Q: What does PET-MAD-S 1.6+D3(BJ) (machine-learned potential) give for BiSbSeTe₂ (R3m)?
A: The lowest zone-centre optic mode frequency (negative when imaginary) is 40.19 cm-1.

Q: What does GFN1-xTB (tight binding) give for AlIn₃N₄ (P3m1)?
A: The average volume per atom is 16.1 A^3/atom.

Q: What does PBEsol give for SiTi (Cmmm) (under uniaxial strain of -2.4% in the [001] direction)?
A: The maximum first-shell Si–neighbour separation r_max is 2.788 Å and the average strain perpendicular to the loading direction is 0.975 %.

Q: What does SevenNet-0 (machine-learned potential) give for AgCo₂Li₃O₆ (C2/m)?
A: The average volume per atom is 9.7 A^3/atom.

Task: estimate the HSE06@PBE result for MoS₄W (P3̄m1).
Answer: calculated smallest valence-to-conduction band gap at the same k-point 2.056 eV
As measured, MoS4W (alloy, P63/mmc) has a smallest direct gap of 1.92 eV (80 K, reflectance).

Q: What does PBEsol give for C₂SiSn (P4̄m2)?
A: The lowest zone-centre optic mode frequency (negative when imaginary) is 230.2 cm-1.

Q: What does LDA give for O₆PbSc₂Sr (P4/mmm) (P = 2 GPa)?
A: The average volume per atom is 12.9 A^3/atom.

Q: What does PET-MAD-S 1.6 (machine-learned potential) give for N₂TaV (P3m1)?
A: The K_0 is 243 GPa.

Q: What does PBE+D3(BJ) give for 1T-Se₂Sn (under uniaxial strain of +1.5% in the [112̄0] direction) (remark: without LO-TO splitting)?
A: The highest Γ-point phonon frequency is 237 cm-1.

Q: What does PBE give for Br₄GeZn₄ (P4̄3m)?
A: The heat of formation is -0.30 eV atom⁻¹.

Task: estimate the EAM (force field) result for Ni2Cu5 (C2/m) (-3% biaxial strain in the (001) plane).
Answer: average volume per atom 11.4 A^3/atom

Q: What does PBE give for Bi₂NiRb₄ (C222₁)?
A: The magnetic moment per atom is 0.00 Bohr magnetons per atom.

Q: What does SevenNet-l3i5 (machine-learned potential) give for Co₃Cu₃Sn₂ (Amm2)?
A: The VRH shear modulus G is 30.90 GPa, the Hill Young's modulus E_H is 86.01 GPa, the VRH Poisson's ratio is 0.392, the longitudinal sound velocity v_l (polycrystalline) is 4.332 km/s, the transverse sound velocity v_t of the polycrystalline aggregate is 1.827 km/s and the Debye temperature from elastic constants is 257.9 K.

Q: What does PBEsol give for MnPd (Pm3̄m) (P = 10 GPa)?
A: The a-axis lattice constant is 3.013 Å, the density is 9.794 g cm⁻³, the ⟨d_NN⟩ is 2.610 Å and the average distance from the Pd site to its 8 nearest neighbors is 2.610 Å.
Experiment gives MnPd (Pm-3m) at ambient pressure a = 3.15 Å (diffraction).

Task: estimate the HSE06 result for Cr₂FeS₄ (Fd3̄m) (under uniaxial strain of -1.2% in the [110] direction).
Answer: highest spin moment of any atom 3.224 μ_B
In experiments on unstrained Cr2FeS4 (Fd-3m), the ordered moment is 3.69 μB (for Fe, 4 K, neutron powder diffraction).

Task: estimate the PBE result for Ge₃Si (P3m1).
Answer: heat of formation 0.03 eV atom⁻¹

Q: What does r2SCAN give for TiNiGe (Pnma)?
A: The average volume per atom is 13.7 A^3/atom.

Q: What does PBE give for CNTaW (R3m) (under uniaxial strain of +3% in the [0001] direction)?
A: The calculated bandgap is 0.00 eV.

Q: What does PBEsol give for HfNbNi₆ (P6̄m2)?
A: The electronic DOS in a window of about ±0.2 eV centered on the Fermi energy is 0.553 states/eV per atom.

Q: What does LDA give for Al₂As₂Ga₃N₃ (R3m)?
A: The electronic DOS in a window of about ±0.2 eV centered on the Fermi energy is 0.195 states/eV per atom.

Task: estimate the PBEsol result for MgP₂Si (R3̄m).
Answer: heat of formation -0.27 eV atom⁻¹

Q: What does PBE give for Zn3V2O8 (Cmce) (+0.8% biaxial strain in the (100) plane)?
A: The calculated smallest valence-to-conduction band gap at the same k-point is 2.760 eV.
Experimentally, unstrained Zn3V2O8 (Cmce) has a band gap of 2.96 eV (powder, UV-vis absorption edge with integrating sphere).

Q: What does GW (G₀W₀@PBEsol) give for S₃SeSn₂ (Pm) (+3% (100) biaxial strain)?
A: The calculated smallest valence-to-conduction band gap at the same k-point is 1.176 eV.

Q: What does SCAN give for C₃NbTiW (P3m1) (remark: doubtful: it includes the strain energy of another functional's geometry)?
A: The heat of formation is -0.50 eV atom⁻¹.

Task: estimate the PW91 result for Hf2Ta3C5 (R-3m) (+0.5% uniaxial strain along [1-100]).
Answer: calculated bandgap 0.00 eV

Q: What does EAM (force field) give for L10 FeNi?
A: The average volume per atom is 10.3 A^3/atom.
Measurements on it find a volume of 11.49 Å³/atom (diffraction).

Task: estimate the PBEsol+SOC result for LiRh (P6̄m2) (-1% (0001) biaxial strain).
Answer: electronic DOS in a window of about ±0.2 eV centered on the Fermi energy 0.744 states/eV per atom and mean Fermi speed 4.243 10⁵ m/s

Task: estimate the PBE result for Al₂GaInN₄ (P3m1) (+2% (0001) biaxial strain).
Answer: a-axis lattice constant 3.315 Å, unit-cell parameter c 10.56 Å, density 4.865 g cm⁻³, ⟨d_NN⟩ 1.953 Å, shortest bond length from Al to its first coordination sphere 1.886 Å and maximum first-shell Al–neighbour separation r_max 1.989 Å

Task: estimate the SevenNet-l3i5 (machine-learned potential) result for η-Hf3N2 (R-3m) (+1% biaxial strain in the (0001) plane).
Answer: energy difference ΔE with respect to the unstrained lattice 3.143 meV per atom and mean in-plane stress σ_∥ (positive = tensile) 3.521 GPa

Task: estimate the Stillinger-Weber (force field) result for Cd5S2SeTe2 (I-4m2).
Answer: average volume per atom 28.8 A^3/atom

Q: What does PBEsol give for InNbO2Te2 (P21) (+2% uniaxial strain along [001])?
A: The maximum first-shell O–neighbour separation r_max is 1.966 Å and the average strain perpendicular to the loading direction is -0.316 %.

Task: estimate the MACE-MPA-0 (machine-learned potential) result for As₃BiSe₂Te₄ (Imm2).
Answer: lowest zone-centre optic mode frequency (negative when imaginary) -53.48 cm-1